Computed values

BaAg(SO4)2 in C2/m, No. 12 by HSE06, on the structure from r²SCAN, of the electrons alone, at long wavelengths => linear birefringence 0.358, real part of the refractive index 1.764
Li11TiBi5 in Cm, No. 8 by r²SCAN, of the electrons alone, at long wavelengths => linear birefringence 0.261, real part of the refractive index 3.446
double perovskite strontium nickel tungstate in I4/m, No. 87 by HSE06, on the structure from r²SCAN+U, of the electrons alone, at long wavelengths => linear birefringence 0.005, real part of the refractive index 2.085
ZnBeO2 in I-42d, No. 122 by r²SCANh, of the electrons alone, at long wavelengths => linear birefringence 0.018, real part of the refractive index 1.853
CdBe4Te5 in I-4, No. 82 by HSEsol, of the electrons alone, at long wavelengths => linear birefringence 0.014, real part of the refractive index 2.656
AgZn2BO4 in Pc by r²SCANh, of the electrons alone, at long wavelengths => linear birefringence 0.030, real part of the refractive index 2.000
SmBi2TiNbO9 in P21, No. 4 by HSEsol, of the electrons alone, at long wavelengths => linear birefringence 0.038, real part of the refractive index 2.298
rhombohedral LAO in R-3c, No. 167 by r²SCAN0, of the electrons alone, at long wavelengths => linear birefringence 0.011, real part of the refractive index 1.998 [experimental value: refractive index = 2 (at 1240 nm, spectroscopic ellipsometry)]